First-principles data

Within DFT (LDA), PdInO2 (space group R-3m) is found to have a mean atomic volume of 13.5 A^3/atom.
CsO2Cl (space group C2/c) was studied in hybrid DFT (HSE06), where its mean atomic volume equals 29.2 A^3/atom.
Within DFT (PBEsol), SnSi2Ge3 (space group P3m1) is found to have a mean atomic volume of 23.5 A^3/atom.
Sr2Ca4TeSe5 (space group C2) was studied in DFT (r2SCAN), where its mean atomic volume equals 28.8 A^3/atom.
Zr4NiCu (space group I422) was studied in hybrid DFT (HSE06), where its mean atomic volume equals 18.7 A^3/atom.
When unstrained Ta2Ni (I4/mcm) is measured, the volume is 15.69 Å³/atom (diffraction). Within DFT (PBEsol), CuAl2-type Ta2Ni (space group I4/mcm) (-3% biaxial strain in the (001) plane) is found to have a mean atomic volume of 14.7 A^3/atom.
In the lab, HfSi (Pnma) shows a volume of 16.97 Å³/atom (diffraction). Within r²SCAN-L, FeB-type HfSi is found to have a mean atomic volume of 16.9 A^3/atom.
Within DFT (PBEsol), BaAl3 (space group Pmmm) is found to have a mean atomic volume of 23.1 A^3/atom.
Mg2RuGa3 (space group R-3m) (-3% biaxial strain in the (0001) plane) was studied in DFT (PBEsol), where its mean atomic volume equals 15.6 A^3/atom.
Mg2ZnO3 (space group Immm) (at 2 GPa) was studied in DFT (r2SCAN), where its mean atomic volume equals 9.3 A^3/atom.
SrCuSb (space group P63/mmc) was studied in DFT (PBEsol), where its mean atomic volume equals 25.2 A^3/atom.
Within r²SCAN+D3(BJ), PdNb2S4Te2 (space group C2/m) is found to have a mean atomic volume of 21.7 A^3/atom.
Within PET-MAD-S 1.6 (machine-learned potential), BaCdF4 (space group Cmcm) is found to have a mean atomic volume of 17.9 A^3/atom.
Pd2HgCu3 (space group P4/mmm) was studied in DFT (r2SCAN), where its mean atomic volume equals 14.1 A^3/atom.
Within DFT (PBEsol), Ge7Si9 (space group R3m) is found to have a mean atomic volume of 21.1 A^3/atom.
Within PET-OMat-S (machine-learned potential), VMnAl2 (space group F-43m) is found to have a mean atomic volume of 13.0 A^3/atom.